{"compound": "Ga3 Lu1", "space_group": "Pm-3m", "method": "PBE", "lattice constant a [Å]": 4.215, "density [g/cm³]": 8.521, "mean distance to the nearest neighbour [Å]": 2.980, "shortest distance from Ga to its first shell of neighbours [Å]": 2.980, "longest distance from Ga to its first shell of neighbours [Å]": 2.980, "experiment": "a = 4.169 Å (diffraction)"}
{"compound": "K1 O1 Se1 Ti1", "space_group": "Pmm2", "system": "-1.5% biaxial strain in the (100) plane", "method": "PBEsol", "lattice constant a [Å]": 3.517, "lattice constant b [Å]": 4.183, "lattice constant c [Å]": 6.140, "density [g/cm³]": 3.344, "mean distance to the nearest neighbour [Å]": 2.223, "shortest distance from O to its first shell of neighbours [Å]": 1.914}
{"compound": "Ni1 Pt1 Si2", "space_group": "Pmn2_1", "method": "PBE", "lattice constant a [Å]": 3.505, "lattice constant b [Å]": 5.410, "lattice constant c [Å]": 5.857, "density [g/cm³]": 9.268, "mean distance to the nearest neighbour [Å]": 2.367, "shortest distance from Pt to its first shell of neighbours [Å]": 2.363}
{"compound": "hexagonal-diamond Ge", "space_group": "P63/mmc", "method": "PBE", "lattice constant a [Å]": 4.064, "lattice constant c [Å]": 6.697, "density [g/cm³]": 5.037, "mean distance to the nearest neighbour [Å]": 2.492, "experiment": "Ge (Fd-3m): density = 5.323 g/cm³ (at STP); Ge (P63/mmc): a = 3.986, c = 6.577 Å (nanostructure, synchrotron X-ray diffraction)"}
{"compound": "Sr2InMnGe2", "space_group": "Pnma", "method": "PBE", "lattice constant a [Å]": 7.083, "lattice constant b [Å]": 4.692, "lattice constant c [Å]": 18.29}
{"compound": "FeCoPtNi", "space_group": "Pmmm", "system": "at 6 GPa", "method": "PBE", "lattice constant a [Å]": 3.604, "lattice constant b [Å]": 3.621, "lattice constant c [Å]": 3.708, "density [g/cm³]": 12.65, "mean distance to the nearest neighbour [Å]": 2.555, "shortest distance from Co to its first shell of neighbours [Å]": 2.555}
{"compound": "Ge6 Pb1 Si5", "space_group": "C2", "method": "PBEsol", "lattice constant a [Å]": 12.63, "lattice constant b [Å]": 5.659, "lattice constant c [Å]": 7.996, "density [g/cm³]": 4.798, "mean distance to the nearest neighbour [Å]": 2.417, "β of the conventional cell [°]": 108.4}
{"compound": "Br6 Cs2 Pb1 Zn1", "space_group": "Pmm2", "system": "at 2 GPa", "method": "LDA", "lattice constant a [Å]": 5.544, "lattice constant b [Å]": 9.879, "lattice constant c [Å]": 5.741, "density [g/cm³]": 5.375, "mean distance to the nearest neighbour [Å]": 2.768, "shortest distance from Cs to its first shell of neighbours [Å]": 3.604}
{"compound": "LaYTe6", "space_group": "Amm2", "system": "-0.5% biaxial strain in the (001) plane", "method": "PBE+D3(BJ)", "lattice constant a [Å]": 4.308, "lattice constant b [Å]": 4.306, "lattice constant c [Å]": 25.75, "density [g/cm³]": 6.909, "mean distance to the nearest neighbour [Å]": 3.117, "shortest distance from Te to its first shell of neighbours [Å]": 3.045}
{"compound": "Co2 Ta1", "space_group": "Fd-3m", "system": "-0.5% biaxial strain in the (111) plane", "method": "PBEsol", "lattice constant a [Å]": 6.622, "density [g/cm³]": 13.67, "mean distance to the nearest neighbour [Å]": 2.471, "shortest distance from Ta to its first shell of neighbours [Å]": 2.739, "longest distance from Ta to its first shell of neighbours [Å]": 2.874, "experiment": "unstrained Co2 Ta1 (α, MgZn2 type, P63/mmc): density = 12.73 g/cm³ (X-ray density, X-ray diffraction); unstrained Co2 Ta1 (MgCu2 type, Fd-3m): a = 6.765 Å"}
{"compound": "Al4Se3S", "space_group": "P3m1", "system": "+1.5% biaxial strain in the (0001) plane", "method": "PBE+D3(BJ)", "lattice constant a [Å]": 3.739, "lattice constant c [Å]": 15.98, "density [g/cm³]": 3.234, "mean distance to the nearest neighbour [Å]": 2.433, "shortest distance from Al to its first shell of neighbours [Å]": 2.369, "longest distance from Al to its first shell of neighbours [Å]": 2.564}
{"compound": "HfSnS4", "system": "sheet, +4.5% uniaxial strain along a shortest lattice vector", "method": "PBEsol", "lattice constant a [Å]": 3.775, "lattice constant b [Å]": 6.268, "mean distance to the nearest neighbour [Å]": 2.564, "height between the outermost atoms [Å]": 2.883, "shortest distance from S to its first shell of neighbours [Å]": 2.557, "longest distance from S to its first shell of neighbours [Å]": 2.586}
{"compound": "C2 N3 Ti5", "space_group": "R-3m", "system": "+1% biaxial strain in the (0001) plane", "method": "PBEsol", "lattice constant a [Å]": 3.028, "lattice constant c [Å]": 36.54, "density [g/cm³]": 5.244, "mean distance to the nearest neighbour [Å]": 2.118, "shortest distance from Ti to its first shell of neighbours [Å]": 2.111, "longest distance from Ti to its first shell of neighbours [Å]": 2.155}
{"compound": "Li7 O6 Ta1", "space_group": "R3", "system": "+1.5% biaxial strain in the (0001) plane", "method": "PBE", "lattice constant a [Å]": 5.656, "lattice constant c [Å]": 14.56, "density [g/cm³]": 4.019, "mean distance to the nearest neighbour [Å]": 1.956, "shortest distance from Ta to its first shell of neighbours [Å]": 1.999, "longest distance from Ta to its first shell of neighbours [Å]": 2.054}
{"compound": "Ge4 Sn3 Te7", "space_group": "C2/m", "system": "+1.5% biaxial strain in the (010) plane", "method": "r2SCAN", "lattice constant a [Å]": 19.21, "lattice constant b [Å]": 4.305, "lattice constant c [Å]": 10.83, "density [g/cm³]": 6.160, "mean distance to the nearest neighbour [Å]": 3.012, "shortest distance from Ge to its first shell of neighbours [Å]": 2.935}
{"compound": "Cd6 S1 Se2 Te3", "space_group": "Cm", "system": "-1.5% biaxial strain in the (001) plane", "method": "PBE", "lattice constant a [Å]": 16.43, "lattice constant b [Å]": 4.441, "lattice constant c [Å]": 10.88, "density [g/cm³]": 5.410, "mean distance to the nearest neighbour [Å]": 2.690, "shortest distance from S to its first shell of neighbours [Å]": 2.585}
{"compound": "Al1 Ga1 Ti2", "space_group": "P4/mmm", "system": "+3% uniaxial strain along [110]", "method": "PBE", "lattice constant a [Å]": 2.853, "lattice constant c [Å]": 7.950, "density [g/cm³]": 4.942, "mean distance to the nearest neighbour [Å]": 2.792, "shortest distance from Ti to its first shell of neighbours [Å]": 2.780, "longest distance from Ti to its first shell of neighbours [Å]": 2.883}
{"compound": "Al3 Hf4", "space_group": "P6/mmm", "method": "PBEsol", "lattice constant a [Å]": 5.310, "lattice constant c [Å]": 5.352, "density [g/cm³]": 10.10, "mean distance to the nearest neighbour [Å]": 2.750, "experiment": "a = 5.334, c = 5.429 Å (powder), density = 9.844 g/cm³ (X-ray)"}
{"compound": "W4S7Se", "space_group": "Pm", "method": "PBE+D3(BJ)", "lattice constant a [Å]": 5.486, "lattice constant b [Å]": 3.169, "lattice constant c [Å]": 12.23, "density [g/cm³]": 8.108, "mean distance to the nearest neighbour [Å]": 2.417, "β of the conventional cell [°]": 90.02}
{"compound": "Hf1 Se4 Zr1", "space_group": "R-3m", "system": "-1% biaxial strain in the (0001) plane", "method": "PBEsol", "lattice constant a [Å]": 4.905, "lattice constant c [Å]": 17.99, "density [g/cm³]": 7.783, "mean distance to the nearest neighbour [Å]": 2.666, "shortest distance from Hf to its first shell of neighbours [Å]": 2.644, "longest distance from Hf to its first shell of neighbours [Å]": 2.849}
{"compound": "Co2 Ge1 Ni2 Si3", "space_group": "Pm", "system": "+1.5% biaxial strain in the (001) plane", "method": "PBE", "lattice constant a [Å]": 5.335, "lattice constant b [Å]": 3.261, "lattice constant c [Å]": 5.766, "density [g/cm³]": 6.492, "mean distance to the nearest neighbour [Å]": 2.298, "shortest distance from Ni to its first shell of neighbours [Å]": 2.268}
{"compound": "Mo1 Nb2 W2", "space_group": "Cm", "system": "+1.5% biaxial strain in the (001) plane", "method": "r2SCAN", "lattice constant a [Å]": 13.39, "lattice constant b [Å]": 4.623, "lattice constant c [Å]": 2.742, "density [g/cm³]": 12.83, "mean distance to the nearest neighbour [Å]": 2.742, "shortest distance from W to its first shell of neighbours [Å]": 2.742}
{"compound": "Cd1 Hg1 S2", "space_group": "R3m", "method": "PBE", "lattice constant a [Å]": 4.217, "lattice constant c [Å]": 20.61, "density [g/cm³]": 5.920, "mean distance to the nearest neighbour [Å]": 2.575, "shortest distance from Cd to its first shell of neighbours [Å]": 2.570, "longest distance from Cd to its first shell of neighbours [Å]": 2.572}
{"compound": "O4 Si1 Sn1", "space_group": "Cmmm", "system": "-1% biaxial strain in the (001) plane", "method": "PBEsol", "lattice constant a [Å]": 6.216, "lattice constant b [Å]": 6.371, "lattice constant c [Å]": 2.977, "density [g/cm³]": 5.938, "mean distance to the nearest neighbour [Å]": 1.835, "shortest distance from Si to its first shell of neighbours [Å]": 1.752}
{"compound": "Sm2PtNiP2", "space_group": "Pmc21", "method": "PBE", "lattice constant a [Å]": 4.016, "lattice constant b [Å]": 8.106, "lattice constant c [Å]": 6.994}
{"compound": "InGaSb2", "space_group": "P3m1", "system": "+1% uniaxial strain along [11-20]", "method": "PBEsol", "lattice constant a [Å]": 4.452, "lattice constant c [Å]": 7.343, "density [g/cm³]": 5.601, "mean distance to the nearest neighbour [Å]": 2.699, "shortest distance from Sb to its first shell of neighbours [Å]": 2.659, "longest distance from Sb to its first shell of neighbours [Å]": 2.824}
{"compound": "Cu3VO4", "space_group": "I-42m", "method": "PBE", "lattice constant a [Å]": 4.591, "lattice constant c [Å]": 9.052, "density [g/cm³]": 5.319, "mean distance to the nearest neighbour [Å]": 1.881, "shortest distance from V to its first shell of neighbours [Å]": 1.777, "longest distance from V to its first shell of neighbours [Å]": 1.777}
{"compound": "BaSrO20", "space_group": "P422", "system": "-1% uniaxial strain along [110]", "method": "PBE+D3(BJ)", "lattice constant a [Å]": 5.711, "lattice constant c [Å]": 9.135, "density [g/cm³]": 3.038, "mean distance to the nearest neighbour [Å]": 1.399, "shortest distance from O to its first shell of neighbours [Å]": 1.233, "longest distance from O to its first shell of neighbours [Å]": 1.277}
{"compound": "Au1 Bi1 Cu1 Sn1", "space_group": "P2/m", "system": "+0.8% uniaxial strain along [010]", "method": "PBE", "lattice constant a [Å]": 5.342, "lattice constant b [Å]": 4.482, "lattice constant c [Å]": 7.665, "density [g/cm³]": 10.64, "mean distance to the nearest neighbour [Å]": 2.753, "shortest distance from Au to its first shell of neighbours [Å]": 2.671}
{"compound": "Co12 Ho1 Mn16", "space_group": "I-43m", "method": "PBE", "lattice constant a [Å]": 8.725}
{"compound": "Mg2 Ni1 O5 Rh1", "space_group": "Cc", "method": "PBE+U", "lattice constant a [Å]": 14.86, "lattice constant b [Å]": 5.288, "lattice constant c [Å]": 5.416, "β of the conventional cell [°]": 110.5}
{"compound": "Al1 Co1 Nb1", "space_group": "Amm2", "system": "-1% uniaxial strain along [010]", "method": "PBEsol", "lattice constant a [Å]": 7.887, "lattice constant b [Å]": 4.927, "lattice constant c [Å]": 8.395, "density [g/cm³]": 7.281, "mean distance to the nearest neighbour [Å]": 2.484, "shortest distance from Nb to its first shell of neighbours [Å]": 2.689}